Computed values

VWC [Pmn2$_{1}$] | PBE | electronic density of states near the Fermi level (within about 0.2 eV): 0.537 states/eV per atom
LaIrSi$_{3}$ [I4mm], aluminum replacing silicon (Al$_{\mathrm{Si}}$) (5-fold site), 1 of 15 replaced | vdW-DF-cx (remark: doubtful: it includes the strain energy of another functional's geometry) | energy of substitution: 0.4 eV
InBAl$_{8}$As$_{6}$Sb$_{4}$ [Pm] | PET-OMAD-S (machine-learned potential) | compression modulus: 59 GPa
Ti$_{4}$Pt$_{4}$Si$_{3}$Ge [P$\bar{4}$3m] | PBEsol | effective mass of electrons: 0.54 mₑ
TaSi2, (0001) film, about 9 Å thick, with Al for the outermost Si | LDA | electronic density of states near the Fermi level (within about 0.2 eV): 0.547 states/eV per atom
SnSi [Pmma], (100) surface, 10.5 Å film, hydrogen-capped | TPSS | electron affinity χ: 3.6 eV
NaLi3Cl4 [Pm-3m] | PET-MAD-S 1.6+D3(BJ) (machine-learned potential) | highest Gamma-point phonon wavenumber of the calculated cell: 292.4 1/cm
Hf$_{2}$TiC$_{3}$ [Cmmm], (010) surface plane, 20.3 Å thick film | PBE | vacuum work function: 4.3 eV
α-quartz GeO2 [P3221] | RPBE | calculated bandgap energy: 3.6 eV; vs experimental value: band gap 6.6 eV (hexagonal, quartz type)
CoCuAl [F$\bar{4}$3m], (110) surface plane, 7.7 Å thick film | LDA | total magnetic moment per atom: 0.5 μ_B/atom
Pb3SeTe2 [Immm], (001) surface, 6.7 Å film | PBEsol | surface formation energy: 0.5 J/m2
γ-lithium metaaluminate, (001) surface plane, 7.9 Å thick film | WC | E$_{vac}$ − E$_{VBM}$: 6.3 eV
LiSbTe$_{2}$ [R$\bar{3}$m], (11$\bar{2}$0) surface plane, 4.3 Å thick film | HSE06 | E$_{vac}$ − E$_{VBM}$: 4.9 eV
antifluorite Mg2Ge [Fm-3m], (311) surface, 9.6 Å film | PBEsol+D3(BJ) | surface formation energy: 1.5 J/m2
TiOBr [Pmmn], sheet, 1 layer | PBE+D3(BJ) | mean NN distance: 2.179 Å | z$_{max}$ − z$_{min}$ of the atomic positions: 5.263 Å | a-axis length: 3.336 Å | unit-cell edge length b: 3.973 Å
Co8Si3Ge [Pm], neutral O interstitial, 24-atom cell | PBE | maximum displacement of a host atom from its unrelaxed position: 0.518 Å
tetragonal bismuthyl bromide [P4/nmm], neutral bismuth monovacancy (V$_{\mathrm{Bi}}$), 24-atom supercell | r²SCAN+D4 | calculated largest eigenvalue gap in the neighborhood of the Fermi level: 2.655 eV | calculated energy gap between occupied and unoccupied states: 0.000 eV; vs experimental value: undoped BiOBr (P4/nmm): band gap 2.77 eV
InAlB$_{2}$Sb$_{4}$ [Cm] | PBE+D3(BJ) | electronic density of states near the Fermi level (within about 0.2 eV): 0.121 states/eV per atom
arsenolamprite (arsenic) | PBE+D3(BJ) | D$_{calc}$: 5.725 g/cc | mean NN distance: 2.489 Å | a-axis length: 3.749 Å | unit-cell edge length b: 10.83 Å | cell parameter along the c axis: 4.283 Å | average distance from As to its 3 nearest neighbors: 2.505 Å; vs experimental value: density 5.577 g/cm³ (arsenolamprite, calculated from X-ray cell), a = 3.64, b = 11.09, c = 4.46 Å (orthorhombic black-phosphorus type, X-ray diffraction, on the paper's own axes)
C15 HfFe2 [Fd-3m], Co substituting for Fe, 1 in 16 | PBE | electronic density of states near the Fermi level (within about 0.4 eV): 0.829 states/eV per atom | near-E$_{F}$ spin polarization: -15.11 % | cell spin magnetic moment: 25.69 Bohr magnetons | largest local spin magnetic moment μ$_{spin}$: 1.941 Bohr magnetons
MgZnO2 [Pmmm] | PBEsol (remark: doubtful) | harmonic mean of the directional hole effective masses: 1.437 mₑ
AlB$_{3}$Sb$_{3}$As [R3m] | r2SCAN (remark: doubtful: it includes the strain energy of another functional's geometry) | formation energy referenced to the P$\bar{4}$3m phases of AlB$_{3}$Sb$_{4}$ and AlB$_{3}$As$_{4}$: 37.58 meV atom⁻¹
BiSbSeTe$_{2}$, neutral tellurium antisite on the bismuth site (Te$_{\mathrm{Bi}}$) in a sheet, 20-site supercell, all Δμ = 0 relative to the elemental phases | PBEsol | formation enthalpy: 1.2 eV
AuCuSn$_{2}$ [P$\bar{3}$m1] | PBE | mean atomic volume: 21 A^3/atom
defect chalcopyrite cadmium gallium selenide | PBE | a-axis length: 5.867 Å | cell parameter along the c axis: 10.98 Å | D$_{calc}$: 4.988 g/cc | mean NN distance: 2.488 Å | average distance from Ga to its 4 nearest neighbors: 2.455 Å; vs experimental value: a = 5.743, c = 10.73 Å (defect chalcopyrite, 298 K), density 5.32 g/cm³ (defect chalcopyrite)
CsK3Br4 [Im-3m], S substituting for Br, 1 in 16 | PBE | a-axis length: 8.274 Å | ⟨d$_{NN}$⟩ (dopant site, 8-fold coordination): 3.538 Å | relative change in volume per atom: -0.622 %
CuAgInSn [P3m1], (11$\bar{2}$0) surface plane, 4.3 Å thick film | PBEsol | mean NN distance: 2.601 Å | film thickness measured between the outermost atomic centers: 2.304 Å | closest atom–atom distance: 2.578 Å
cubic germanium monotelluride, neutral tellurium antisite on the germanium site (Te$_{\mathrm{Ge}}$), in the germanium-rich limit, using a cell of 32 atoms | PBEsol | formation enthalpy: 1.1 eV
HfTiO$_{4}$ (hafnium titanate) [C2/m], (100) surface plane, 5.0 Å thick film | PBEsol | E$_{vac}$ − E$_{VBM}$: 6.0 eV
YNi$_{2}$Si$_{2}$ [I4/mmm] | PBEsol | heat of formation: -0.9 eV/atom
Ta3CN2 [P-6m2], neutral C vacancy, 24-atom cell | revPBE | electronic density of states near the Fermi level (within about 0.4 eV): 0.300 states/eV per atom
HfTaC$_{2}$ [P4/mmm], (110) surface plane, 6.8 Å thick film | BLYP | vacuum work function: 2.8 eV